We ran HSE06@PBE on trigonal Ga3InTe2S2 [P3m1] and found that its calculated maximum gap around the Fermi energy is 0.455 eV and its calculated energy gap between occupied and unoccupied states is 0.455 eV.

When Mg6SeTe5 [P-3m1] is calculated with GGA-PBEsol, the E_f is -0.88 eV/atom.

We ran LDA on a sheet of SnPtSSe3 [Pm] (1 layer) (remark: doubtful) and found that its CBM depth below vacuum is 4.87 eV.

When tetragonal hafnium germanate [I4_1/a] is calculated with LDA (remark: doubtful: it includes the strain energy of another functional's geometry), the E_f is -3.00 eV/atom.

When monoclinic Al2B4P3N3 [C2] is calculated with MACE-MPA-0 (machine-learned potential), the E_f is -0.29 eV/atom.

When substitutional Mg on the Ga site in β-HGaO2 [Pmn2_1] (substitution level 1/8) is calculated with SevenNet-l3i5 (machine-learned potential), the ΔE_sub is -0.17 eV.

When a (001)-oriented monoclinic hafnium oxide surface (slab thickness = 7.9 Å) is calculated with HSE06@PBE, the valence band maximum below the vacuum level is 8.43 eV.

When bulk GeTe (distorted rock salt, R3m) is measured, the band gap is 0.6 eV. We ran rev-vdW-DF2 on a nanosheet of orthorhombic germanium telluride [Ibam] (1-layer-thick film) (remark: doubtful: the gap is so narrow that the bands may be crossed or inverted) and found that its calculated band gap is 0.12 eV.

We ran LDA on a nanosheet of monoclinic BiSb3Se3Te3 [Cm] (2-layer) (remark: doubtful) and found that its valence band maximum below the vacuum level is 5.26 eV.

We ran GGA-PBEsol on the (110) surface of tetragonal hafnium zirconium nitride (HfZr2N3) [I4/mmm] (slab thickness = 6.8 Å) and found that its E_vac − EF is 2.24 eV.

We ran GGA-PBEsol on a (001)-oriented cotunnite-type strontium hydride surface [Pnma] (slab thickness = 10.8 Å) and found that its surface energy is 0.62 J/m².

We ran PET-MAD-S 1.6 (machine-learned potential) on a nanosheet of RhTaTe3S and found that its E_f is -0.63 eV/atom.